Simulation summary

| Compound | Space group | System | expt. | Theory | Remark | Result |
|---|---|---|---|---|---|---|
| In3GaAl4N8 | Cm | neutral Al vacancy (site 3 of 4), 32-site supercell | - | r²SCAN+D4 | - | net spin magnetization integrated over the cell 2.997 Bohr magnetons; maximum atom-resolved spin moment 0.587 Bohr magnetons |
| HfZr2TiN4 | P3m1 | Ru substituting for Zr (site 2 of 2), 1 in 8 | - | DFT-PBEsol | - | N(E) within ~0.4 eV of E_F 0.317 states/eV per atom |
| Zr2TaNb3N6 | Pm | P replacing N (next to 3 Nb and 3 Zr), 1/12 substitution | - | DFT-HSE06 | - | N(E) within ~0.4 eV of E_F 0.266 states/eV per atom |
| Ca2Pd3AuAl4 | P-4m2 | Na replacing Ca, 1/8 substitution | - | DFT-r2SCAN | - | a-axis length 4.382 Å; c lattice constant 10.00 Å; mean dopant-site bond length (CN = 16) 3.323 Å; relative change in mean atomic volume -0.268 % |
| orthorhombic GdF3 | - | - | saturation moment per atom 1.75 μB (powder, 2 K, VSM magnetometry) | DFT-r2SCAN | - | net magnetization 1.75 μB/atom |
| θ-TaN | P-6m2 | Mo substituting for Ta, 1 in 18 | - | PET-MAD-S 1.6 (machine-learned potential) | - | substitutional energy 1.70 eV |
| HfSn4SSe9 | Cm | two-dimensional (2D) nanosheet, 1-layer-thick film | - | rev-vdW-DF2 | doubtful | VBM depth below vacuum 5.97 eV |
| Sr5RhAg2 | P-1 | Pt substituting for Rh, 1 in 4 | - | DFT (LDA) | - | N(E) within ~0.4 eV of E_F 0.585 states/eV per atom |